[HSE06@PBE] rhombohedral perovskite lanthanum aluminum oxide, P = 8 GPa: calculated smallest direct gap = 5.824 eV [experiment: LaAlO3 (perovskite, R-3c) at ambient pressure: band gap = 5.6 eV]
[DFT (PBEsol)] wurtzite zinc monoselenide, P = 0.5 GPa (remark: without LO-TO splitting): highest zone-center phonon frequency = 217 cm⁻¹ [experiment: ZnSe (zinc blende, F-43m) at ambient pressure: highest zone-centre phonon = 205 cm⁻¹ (powder, 300 K, Raman scattering)]
[SCC-DFTB (tight binding)] beta-tin elemental silicon: density of states within about 0.2 eV of the Fermi level = 0.403 states/eV per atom, mean Fermi velocity = 10.90 10⁵ m/s, energy relative to the diamond structure = 407.8 meV/atom
[HSE06 hybrid DFT] rutile zinc(II) fluoride, P = 8 GPa: calculated smallest direct gap = 6.149 eV [experiment: ZnF2 (P42/mnm) at ambient pressure: band gap = 7.0 eV]
[TASK] caesium auride (Pm-3m, No. 221), (110) plane strained biaxially by +1.2%: hole mass (harmonic mean over directions) = 0.261 m_e
[DFT (PBE)] AlBNP (P3m1, No. 156), under uniaxial strain of -1.5% in the [1-100] direction (remark: without LO-TO splitting): highest zone-center phonon frequency = 832 cm⁻¹
[DFT (PBEsol)] HGaO2 (Pnnm), on the lattice of HAlO2: mean electron effective mass = 0.34 electron masses
[GLLB-SC] Cs2HgO2 (I4/mmm, No. 139): mean electron effective mass = 0.94 electron masses
[MACE-MPA-0 (machine-learned potential)] NbMo (P4/nmm, No. 129), superlattice with 2/2 periodicity: volume = 16.8 Å³ per atom
[r2SCAN meta-GGA] rock-salt HfN (Fm-3m), at 4.5 GPa: electron-phonon coupling constant λ = 0.923, electrons' mean free path at 300 K = 4.654 nm
[DFT-LDA] HfSiC2 (P3m1, No. 156): elastic Debye temperature = 417.7 K
[r2SCAN meta-GGA] MgPd3 (I4/mmm, No. 139): volume = 15.2 Å³ per atom
[HSE06@PBE] lithium nitrate (R-3c, No. 167): calculated band gap = 5.21 eV
[DFT-LDA] zinc-blende CdSe (F-43m), +0.8% biaxial strain in the (111) plane: hole mass (harmonic mean over directions) = 0.146 m_e, energy relative to the unstrained cell = 0.993 meV/atom, mean in-plane stress, positive in tension = 0.703 GPa [experiment: unstrained CdSe (P63mc): hole mass = 0.6 m_e (density-of-states)]
[PET-OMat-S (machine-learned potential)] L10 AuCu, (001) plane strained biaxially by +0.5%: energy relative to the unstrained cell = 0.090 meV/atom, mean in-plane stress, positive in tension = 0.187 GPa
[PET-OMAD-S (machine-learned potential)] CuRhO2 (R-3m, No. 166): volume = 10.0 Å³ per atom [experiment: volume = 11.71 Å³/atom (diffraction)]
[PET-OMAD-S (machine-learned potential)] AgCuAl2 (P2/m, No. 10): shear modulus (Hill average) = 51.46 GPa, Young's modulus (Hill average) = 133.9 GPa, Poisson's ratio (Hill average) = 0.301, longitudinal speed of sound in a polycrystal = 5.338 km/s, transverse speed of sound in a polycrystal = 2.847 km/s, elastic Debye temperature = 386.2 K
[LDA+SOC] Heusler ZrCu2Al (Fm-3m, No. 225): density of states within about 0.2 eV of the Fermi level = 0.319 states/eV per atom, mean Fermi velocity = 7.087 10⁵ m/s
[DFT (PBEsol)] ScNi2Si2 (Fmmm): lattice constant a = 5.324 Å, lattice constant b = 5.334 Å, lattice constant c = 9.547 Å, density = 5.354 g/cm³, mean distance to the nearest neighbour = 2.382 Å, mean distance from Sc to its 16 nearest neighbours = 2.972 Å
[DFT (PBE)] CaAl2C2 (P-3m1, No. 164): mean electron effective mass = 0.39 electron masses
[DFT (PBEsol)] rocksalt scandium monosulphide, uniaxially strained by +2.4% along [001], zero transverse strain: resistivity times mean free path, ρλ (in the basal plane) = 8.394 10⁻¹⁶ Ω m², resistivity times mean free path, ρλ (along c) = 8.831 10⁻¹⁶ Ω m², energy relative to the unstrained cell = 7.243 meV/atom, uniaxial stress, positive in tension = 5.470 GPa
[AM05] HgZn2S3 (P3m1, No. 156) (remark: without LO-TO splitting): highest zone-center phonon frequency = 331 cm⁻¹
[AM05] ScF3 (Pm-3m) (remark: doubtful): mean electron effective mass = 1.60 electron masses
[RPBE] dimagnesium silicide (Fm-3m, No. 225): volume = 22.2 Å³ per atom [experiment: volume = 21.34 Å³/atom (diffraction)]
[DFT-LDA] LuRu2Si2 (I4/mmm, No. 139): density of states within about 0.2 eV of the Fermi level = 0.503 states/eV per atom
[MACE-MPA-0 (machine-learned potential)] Pb2SnS3 (I4/mmm): formation energy = -0.49 eV per atom
[PET-OMat-S (machine-learned potential)] In2AlN3 (I-4m2, No. 119), under uniaxial strain of +2.4% in the [001] direction: volume = 14.1 Å³ per atom
[PET-OMAD-S (machine-learned potential)] ordered In0.5Sc0.5N (P-4m2, No. 115): formation energy = -0.86 eV per atom
[r2SCAN meta-GGA] AgAl (P3m1, No. 156), constrained to the AgIn lattice (remark: doubtful): density of states within about 0.2 eV of the Fermi level = 0.310 states/eV per atom, mean Fermi velocity = 8.030 10⁵ m/s
[DFT (PBEsol)] dihafnium silicide (I4/mcm, No. 140): resistivity times mean free path, ρλ (along c) = 11.01 10⁻¹⁶ Ω m²
[r2SCAN meta-GGA] c-boron monoarsenide: hole mass (harmonic mean over directions) = 0.220 m_e
[PET-OMat-S (machine-learned potential)] gray tin (elemental tin), (110) plane strained biaxially by +1.6%: volume = 37.7 Å³ per atom [experiment: unstrained Sn (Fd-3m): volume = 34.19 Å³/atom (diffraction)]